DFT results

| compound | symmetry | case | experiment | theory | remark | result |
|---|---|---|---|---|---|---|
| (0001) beta-germanium(IV) nitride surface | P6₃/m | t_film = 7.7 Å | - | PBE0@PBE | - | ionization potential 7.16 eV |
| AgCuNiSn | - | (110) film, about 9 Å thick | - | PBE | - | density of states within about 0.2 eV of the Fermi level 0.462 states/eV per atom |
| ordered Ga₀.₂₅Al₀.₇₅ | Cmmm | - | - | optB88-vdW | - | density of states within about 0.4 eV of the Fermi level 0.392 states/eV per atom |
| cadmium(II) chloride (CdCl₂) | R-3m | two-dimensional (2D) nanosheet, 1 monolayer | bulk CdCl2 (R-3m): band gap = 6.4 eV (single crystal, near-normal-incidence reflectance) | PBEsol | - | calculated smallest direct gap 3.884 eV |
| Ge3Si | P3m1 | (11-20) surface, 6.0 Å film, hydrogen-capped | - | revPBE | - | ionization potential 4.96 eV |
| SrBiSbO6 | P312 | - | - | WC | doubtful | hole mass (harmonic mean over directions) 3.556 m_e |
| NiCo₃Si₈ | Fmmm | Ru_{Co} (site 2 of 2), substitution level 1/6 | - | r2SCAN+rVV10 | doubtful: it includes the strain energy of another functional's geometry | substitution energy 0.69 eV |
| scandium aluminate (ScAlO₃) | R32 | Zn_{Al}, substitution level 1/8 | - | PBEsol | - | net spin moment of the cell 0.998 μB; largest spin moment on one atom 0.098 μB |
| (0001) ilmenite-type zinc metastannate surface | - | t_film = 4.7 Å | - | PBEsol | - | ionization potential 6.77 eV |
| Al₂CuIr | Cmme | - | - | SevenNet-l3i5 (machine-learned potential) | - | volume 13.6 Å³/atom |
| rhombohedral bismuth triselenide | - | two-dimensional (2D) nanosheet, layer count 2 | - | r2SCAN+D4 | - | ionization potential 5.76 eV |
| AlGaInBP₄ | Cm | - | - | GFN1-xTB (tight binding) | - | volume 20.3 Å³/atom |
| ordered H₂Cd₀.₅Zn₀.₅O₂ | P2/m | - | - | HSE06@PBE | - | calculated smallest direct gap 3.877 eV |
| ordered InSb₀.₅As₀.₅ | P-4m2 | neutral Cuᵢ, 32-atom supercell, referenced to the pure elements | - | PBEsol | doubtful | formation energy 1.08 eV |
| Ta2NbC3 | P-3m1 | - | - | BLYP | doubtful: it includes the strain energy of another functional's geometry | formation energy -0.61 eV/atom |
| molybdenum (Mo) | Im-3m | (110) slab, t_film = 19.8 Å | - | PBEsol | - | density of states within about 0.2 eV of the Fermi level 0.751 states/eV per atom |